Calculated properties

Mg2YSi2 (P4/mmm), -0.8% biaxial strain in the (001) plane by hybrid DFT (HSE06) => lowest Γ-point phonon frequency excluding acoustic modes (imaginary reported as negative) 152.3 cm-1
ZnNbF6 (No. 149), +2.4% biaxial (0001) strain at constant perpendicular cell length by PET-OMAD-S (machine-learned potential) (remark: without LO-TO splitting) => highest optical phonon frequency at Γ 583 cm-1
LaCaSi4 (No. 191) by r2SCAN-L => electronic density of states near the Fermi level (within about 0.2 eV) 0.503 states/eV per atom
Cs2MgPbSe4 (No. 121) by PBEsol+D3 => lowest Γ-point phonon frequency excluding acoustic modes (imaginary reported as negative) 52.80 cm-1
CaLaAuIn (No. 216) by MACE-MPA-0 (machine-learned potential) => incompressibility 52 GPa
Co4PtAl5 (No. 123) by DFT (r2SCAN) => a 2.805 angstrom, lattice parameter c 15.12 angstrom, calculated density 7.899 g/cm³, mean nearest-neighbour (NN) spacing 2.472 angstrom, shortest center-to-vertex distance in the Pt coordination polyhedron 2.681 angstrom, longest Pt bond length in the first coordination shell 2.805 angstrom
CaMg6La (No. 187) by PET-OMat-S (machine-learned potential) => elastic stiffness coefficient c44 15.05 GPa, ν (Hill average) 0.305
rocksalt InAs (No. 225) by DFT (LDA) => cell volume per atom 22.0 Å³ per atom; vs measured: InAs (F-43m): volume 27.79 Å³/atom (diffraction)
HfScAu8Zn2 (No. 2), pressurized to 1.5 GPa by hybrid DFT (HSE06) => calculated bandgap 0.00 eV
GdIr3Pt2 (Cmmm) by hybrid DFT (HSE06) => cell volume per atom 17.4 Å³ per atom
Mg3N2 (P63/mmc), -1.5% biaxial strain in the (0001) plane by hybrid DFT (HSE06) => calculated bandgap 2.59 eV; vs measured: unstrained Mg3N2 (anti-bixbyite, Ia-3): band gap 2.8 eV
HfRhNiCu (No. 47) by DFT (LDA) => cell volume per atom 13.2 Å³ per atom
ordered Mg0.8Zn0.2S (No. 166) by DFT-PBEsol => me* 0.35 m_0
RbPtO6I (No. 149), biaxially strained by +1.6% in the (11-20) plane by DFT-PBEsol => static εr 7.5
ordered Ba1.5Sr0.5Ag2Se3 (No. 8), biaxially strained by -0.5% in the (100) plane by DFT (r2SCAN) (remark: without LO-TO splitting) => highest optical phonon frequency at Γ 174 cm-1
Fr4ZnAs2 (No. 166) by rVV10 => cell volume per atom 47.5 Å³ per atom
ZrTaCoSi2 (No. 22) by DFT-PBEsol => cell volume per atom 15.5 Å³ per atom
YRuAl (No. 189) by HSEsol => elastic stiffness coefficient c33 161.3 GPa, elastic stiffness coefficient c44 55.80 GPa, ν (Hill average) 0.356, aggregate compressional wave velocity VP 5.197 km s⁻¹, polycrystalline transverse sound velocity 2.459 km s⁻¹, Debye temperature from elastic constants 312.8 K
CdGaSbTe (No. 160) by hybrid DFT (HSE06) => calculated minimum direct energy gap 0.603 eV
TaMo5 (Cmmm) by hybrid DFT (HSE06) => cell volume per atom 15.8 Å³ per atom
InSiS3 (No. 12) by HSE06+D3(BJ) => calculated bandgap 2.47 eV
Zr3C2N (I4/mmm) by MS-PBEl => calculated bandgap 0.00 eV
ordered BeZnS1.25Se0.75 (No. 160) by DFT (LDA) (remark: doubtful: it includes the strain energy of another functional's geometry) => enthalpy of formation -0.87 eV atom⁻¹
SrCuCl4 (No. 140) by DFT-PBEsol (remark: not the ground state) => cell volume per atom 24.1 Å³ per atom